Computed values

TaTiCoIn (space group P4mm) by LDA => average DOS within approximately ±0.2 eV of the Fermi level 0.894 states/eV per atom, average vF 2.434 10⁵ m/s, largest atomic spin magnetic moment 0.000 Bohr magnetons
La2Pt4InSi3 (space group P-4m2), -1% biaxial strain in the (001) plane by TASK (remark: doubtful) => average DOS within approximately ±0.2 eV of the Fermi level 0.402 states/eV per atom
Nb3Mo3PbGe (space group R3), +3% uniaxial strain along [0001] by HSE06 => average DOS within approximately ±0.2 eV of the Fermi level 0.327 states/eV per atom, strain energy per atom 10.42 meV atom⁻¹, uniaxial tensile stress (negative in compression) 6.600 GPa
La₃Cu₂Sn₄ intermetallic (space group C2/m), +1% biaxial strain in the (100) plane by r2SCAN+SOC => average DOS within approximately ±0.2 eV of the Fermi level 0.424 states/eV per atom
CaMgCu2Al2 (space group P-3m1) by HSE06 => average DOS within approximately ±0.2 eV of the Fermi level 0.306 states/eV per atom
B2 CoGa (space group Pm-3m), at 10 GPa by LDA => average DOS within approximately ±0.2 eV of the Fermi level 0.664 states/eV per atom, average vF 2.799 10⁵ m/s
Ti (space group Fm-3m) by r2SCAN => average DOS within approximately ±0.2 eV of the Fermi level 1.572 states/eV per atom, average vF 3.454 10⁵ m/s, isotropic shear modulus μ (Hill approximation) 39.80 GPa, Hill-averaged Young's modulus 106.8 GPa, elastic tensor component C11 136.1 GPa, elastic tensor component C12 100.0 GPa; vs observed: Ti (P63/mmc): shear modulus = 44 GPa, Young's modulus = 110 GPa (approximate)
barium palladium gallium arsenide (Ba₂Pd₆GaAs) (space group R3̄m), -1.5% uniaxial strain along [0001] by r2SCAN+rVV10 (remark: doubtful: the average over energy may be far from the value at the Fermi level itself, and can even change the other way) => average DOS within approximately ±0.2 eV of the Fermi level 0.280 states/eV per atom
VNi4Si5 (space group P3m1), on the lattice of VPt4Si5 by HSE06 => average DOS within approximately ±0.2 eV of the Fermi level 0.342 states/eV per atom
Ba2TiNbO6 (space group P4/mmm) by AM05 => average DOS within approximately ±0.2 eV of the Fermi level 0.202 states/eV per atom
Co₃CuAl₄ intermetallic (space group P2/m), +3.6% uniaxial strain along [001] by LDA => average DOS within approximately ±0.2 eV of the Fermi level 0.536 states/eV per atom
A15 V₃Pt (space group Pm3̄n), -2% biaxial strain in the (001) plane by PBEsol => average DOS within approximately ±0.2 eV of the Fermi level 1.344 states/eV per atom, strain energy per atom 17.05 meV atom⁻¹, mean in-plane normal stress in the tension-positive convention -10.47 GPa
Pd₂Co₃Ni₂ intermetallic (space group R3m), -2% biaxial strain in the (11-20) plane by PBEsol => average DOS within approximately ±0.2 eV of the Fermi level 1.180 states/eV per atom, spin polarization around the Fermi energy -72.18 %, largest atomic spin magnetic moment 1.821 Bohr magnetons, strain energy per atom 12.39 meV atom⁻¹, mean in-plane normal stress in the tension-positive convention -8.520 GPa
yttrium aluminum iodide (YAlI) (space group P3̄m1) by vdW-DF2 => average DOS within approximately ±0.2 eV of the Fermi level 0.362 states/eV per atom
C15 HfNi₂ (space group Fd3̄m) by r2SCAN+rVV10 => average DOS within approximately ±0.2 eV of the Fermi level 0.556 states/eV per atom
Mg₂RhAl₃ intermetallic (space group R3̄m), at 10 GPa by WC => average DOS within approximately ±0.2 eV of the Fermi level 0.310 states/eV per atom